{"compound": "Al2B2N3As", "space_group": "Pmm2", "system": "P = 4 GPa", "method": "rVV10", "d_max from As to its first coordination shell [angstrom]": 2.008, "volumetric change [%]": -10.48}
{"compound": "Ti4VN5", "space_group": "R-3m", "method": "GFN1-xTB (tight binding)", "remark": "without LO-TO splitting", "ω_max(Γ) [cm-1]": 465}
{"compound": "MnFe2PdNi8", "space_group": "P4mm", "method": "WC", "remark": "doubtful: it includes the strain energy of another functional's geometry", "formation enthalpy [eV atom⁻¹]": -0.07}
{"compound": "La2NiZnS6", "space_group": "R-3", "system": "P = 4 GPa", "method": "GGA-PBE", "cell length a [angstrom]": 6.838, "c [angstrom]": 14.15, "mass per unit volume [g cm⁻³]": 5.167, "mean distance to the closest neighbouring atom [angstrom]": 2.418, "minimum distance from La to its nearest neighbors [angstrom]": 2.844, "d_max from La to its first coordination shell [angstrom]": 3.548}
{"compound": "MgGeSn4O6", "space_group": "P4mm", "system": "P = 3 GPa", "method": "rev-vdW-DF2", "electron effective mass [m_0]": 0.29}
{"compound": "CoSbS", "space_group": "P213", "system": "-1.6% biaxial strain parallel to (001)", "method": "GGA-PBEsol", "electron effective mass [m_0]": 4.62}
{"compound": "ZrNbC2", "space_group": "P4/mmm", "method": "GGA-PBEsol", "bulk modulus [GPa]": 277}
{"compound": "SnSi5C3Ge3", "space_group": "P3m1", "system": "+1% [0001] uniaxial strain", "method": "GGA-PBE", "calculated electronic band gap [eV]": 0.00}
{"compound": "ScAlB2N4", "space_group": "R3m", "method": "GGA-PBEsol", "electron effective mass [m_0]": 3.48}
{"compound": "WMoSe2Te2", "space_group": "P-6m2", "method": "PBEsol+D3(BJ)", "remark": "doubtful: it includes the strain energy of another functional's geometry", "formation enthalpy [eV atom⁻¹]": -0.36}
{"compound": "CoAg2Ni", "space_group": "Pmm2", "system": "P = 12 GPa", "method": "GGA-PBEsol", "cell length a [angstrom]": 2.593, "length of lattice vector b [angstrom]": 4.258, "c [angstrom]": 4.637, "mass per unit volume [g cm⁻³]": 10.81, "mean distance to the closest neighbouring atom [angstrom]": 2.563}
{"compound": "Mg3CdZn2S6", "space_group": "P3m1", "method": "PET-OMat-S (machine-learned potential)", "formation enthalpy [eV atom⁻¹]": -1.07}
{"compound": "MoTe2", "system": "sheet", "method": "r2SCAN meta-GGA", "VBM depth below vacuum [eV]": 5.06}
{"compound": "ZnSnO3", "space_group": "R3c", "system": "+2% biaxial strain parallel to (0001)", "method": "GGA-PBE", "remark": "doubtful", "average high-frequency dielectric constant": 5.308, "mean long-wavelength refractive index": 2.304}
{"compound": "OsSi", "space_group": "P63/mmc", "system": "hexagonal wurtzite as starting point", "method": "GGA-PBEsol", "formation enthalpy [eV atom⁻¹]": 0.45, "observed": "OsSi (P213): formation enthalpy -65.2 kJ/mol (298 K)"}
{"compound": "SrTiNi2Zn", "space_group": "Amm2", "system": "+2% biaxial strain parallel to (001)", "method": "r2SCAN meta-GGA", "cell length a [angstrom]": 3.301, "length of lattice vector b [angstrom]": 3.847, "c [angstrom]": 14.76, "mass per unit volume [g cm⁻³]": 5.640, "mean distance to the closest neighbouring atom [angstrom]": 2.484, "minimum distance from Sr to its nearest neighbors [angstrom]": 3.022}
{"compound": "In2BiSbTe4", "space_group": "C2/m", "method": "PET-OMat-S (machine-learned potential)", "lowest q = 0 optical phonon frequency ν_opt (minus sign if imaginary) [cm-1]": 37.50}
{"compound": "wurtzite GaAs", "space_group": "P63mc", "system": "-1.5% biaxial strain in the (0001) plane", "method": "GGA-PBE", "mean atomic volume [Å³ per atom]": 23.1, "observed": "unstrained GaAs (F-43m): volume 22.59 Å³/atom (diffraction)"}
{"compound": "Hg6Si2O7", "system": "two-dimensional structure, ε = +2.4% along the shortest lattice translation, zero transverse strain", "method": "DFT-LDA", "VBM depth below vacuum [eV]": 5.02}
{"compound": "SnSi7Ge8", "space_group": "Cm", "method": "DFT-LDA", "harmonic average of the effective mass of holes over crystal directions [m_0]": 0.103}
{"compound": "TaHfN", "space_group": "P4/nmm", "method": "MACE-MPA-0 (machine-learned potential)", "lowest q = 0 optical phonon frequency ν_opt (minus sign if imaginary) [cm-1]": 56.31}
{"compound": "Nb3TiO8", "space_group": "C2/m", "method": "DFT-LDA", "remark": "doubtful: it includes the strain energy of another functional's geometry", "formation enthalpy [eV atom⁻¹]": -3.03}
{"compound": "Rb2WCl6", "space_group": "Fm-3m", "method": "GGA-PBE", "formation enthalpy [eV atom⁻¹]": -1.39, "observed": "formation enthalpy -1430 kJ/mol (298 K, combustion calorimetry)"}
{"compound": "Cu2AlGaO4", "space_group": "P-3m1", "system": "-2% biaxial strain parallel to (0001)", "method": "GGA-PBE", "remark": "doubtful", "harmonic average of the effective mass of holes over crystal directions [m_0]": 4.027, "⟨σ_∥⟩ (tension positive) [GPa]": -6.089}